DFT results

r²SCAN predicts that TlAt (thallium astatide) (Fm-3m, No. 225) has a theoretical smallest direct gap of 2.009 eV. HISS+SOC gives the (100) surface of Cd5S4Se (I-4) (13.9 Å film) a theoretical smallest direct gap of 2.197 eV. HSE06 predicts that an ordered ScAs0.5Sb0.5(110) slab (P4/mmm, No. 123) (slab thickness = 11.2 Å) (remark: doubtful) has a theoretical smallest direct gap of 0.338 eV. HSEsol predicts that CaSbO4 (P-1) has a theoretical smallest direct gap of 4.424 eV. SOGGA predicts that a Cl4 Cu2 Zn1(101) slab (I-42m, No. 121) (slab thickness = 14.2 Å) has a theoretical smallest direct gap of 1.480 eV. TASK predicts that Br6 Ca2 Hg1 (C2/m, No. 12) has a theoretical smallest direct gap of 3.119 eV. rev-vdW-DF2 gives Ge1 Sb1 Te1 (Pnna, No. 52) a theoretical smallest direct gap of 0.356 eV. HSE06 gives an As2 Cd1 Na4(11-20) slab (R-3m, No. 166) (slab thickness = 10.2 Å) a theoretical smallest direct gap of 1.115 eV. HSE06 gives PbBi2S4 (R-3m) a theoretical smallest direct gap of 1.367 eV and a m_h* (harmonic average over directions) of 0.643 m₀. MGGAC gives Cl6 Cs1 Sn1 Y1 (P312, No. 149) a theoretical smallest direct gap of 4.445 eV. HSE06 gives a Cu2 Mg1 S4 Si1(100) slab (I-42m, No. 121) (slab thickness = 8.1 Å) a theoretical smallest direct gap of 2.113 eV. As measured, bulk Cu2 Mg1 S4 Si1 (orthorhombic, Pmn21) has a band gap of 3.2 eV. LDA gives Ca1 Pb2 Te3 (P-3m1, No. 164) a theoretical smallest direct gap of 1.034 eV. HSE06 gives LaOBr (lanthanum oxybromide) (P4/nmm, No. 129) (remark: doubtful: it relaxed to a cell whose proportions differ from the given one's by over 8%) a theoretical smallest direct gap of 5.518 eV. As measured, LaOBr (P4/nmm) has an optical gap of 5.35 eV (powder, diffuse reflectance edge). HSE06 gives the (100) surface of In3B2PAs4 (Imm2) (3.8 Å film) a theoretical smallest direct gap of 0.840 eV. HSE06 predicts that an ordered Sn0.5Ge0.5(10-10) slab (P63mc, No. 186) (H-capped slab of thickness 7.5 Å) has a theoretical smallest direct gap of 1.322 eV. HSE06 gives the (010) surface of Ag2PdO2 (Immm) (4.5 Å film) a theoretical smallest direct gap of 0.434 eV. LDA predicts that an ordered In0.25Ga0.75As0.25Sb0.75(11-20) slab (R3m, No. 160) (slab thickness = 6.5 Å) has a theoretical smallest direct gap of 0.515 eV. PBEsol gives a Cl1 F1 Rb1(110) slab (I4/mmm, No. 139) (slab thickness = 8.4 Å) a theoretical smallest direct gap of 3.055 eV. HSE06 gives the (001) surface of Y2Se3 (Fddd) (6.0 Å film) a theoretical smallest direct gap of 2.709 eV. HSE06 predicts that Lu1 Po2 Tl1 (R-3m, No. 166) has a theoretical smallest direct gap of 1.175 eV. r²SCAN predicts that a Ca1 Cd1 H1 P1(11-20) slab (P63mc, No. 186) (slab thickness = 10.5 Å) has a theoretical smallest direct gap of 1.740 eV. HSE06 gives a thin (110)-oriented layer of Ca1 Sn1 Sr1 (thickness ~11 Å, Mg replacing the outermost Ca atoms) a theoretical smallest direct gap of 0.822 eV. HSE06 predicts that a Ba2 Cu1 Li1 P2(11-20) slab (P-6m2, No. 187) (slab thickness = 4.3 Å) has a theoretical smallest direct gap of 1.028 eV. HSE06 predicts that an Ag1 C2 Li1(11-20) slab (P-6m2, No. 187) (slab thickness = 5.6 Å) has a theoretical smallest direct gap of 3.297 eV. HSE06 gives an ordered PbSnS1.5Te0.5(100) slab (P-1, No. 2) (slab thickness = 20.7 Å) (remark: doubtful: the cells may differ in a second way, such as a distortion that only some of them made, so their differences needn't come from the stated change) a theoretical smallest direct gap of 0.562 eV. r2SCAN+SOC predicts that the (110) surface of TlInF3 (C2/m) (4.2 Å film) has a theoretical smallest direct gap of 3.669 eV. PBEsol gives the (110) surface plane of Li2SiO3 (lithium metasilicate) (Cmc21, No. 36) (slab thickness = 14.0 Å) a theoretical smallest direct gap of 4.444 eV. r²SCAN gives an atomically thin sheet of Ge1 O3 Sn1 (R-3, No. 148) (2 monolayers) a theoretical smallest direct gap of 3.423 eV. HSE06 predicts that the (010) surface of Pb4O2SBr2 (C2/m) (8.1 Å film) has a theoretical smallest direct gap of 2.883 eV. HISS gives H2 O6 P2 Zr1 (P-3, No. 147) a theoretical smallest direct gap of 7.235 eV and a m_h* (harmonic average over directions) of 2.300 m₀. PBEsol predicts that a thin (110)-oriented layer of ordered In0.5Ga0.5As (thickness ~8 Å, Sb replacing the outermost As atoms) has a theoretical smallest direct gap of 0.742 eV. WC gives a Cl2 Cu1 Li4 N1(010) slab (Immm, No. 71) (slab thickness = 14.7 Å) (remark: doubtful: the gap is so narrow that the bands may be crossed or inverted) a theoretical smallest direct gap of 0.629 eV.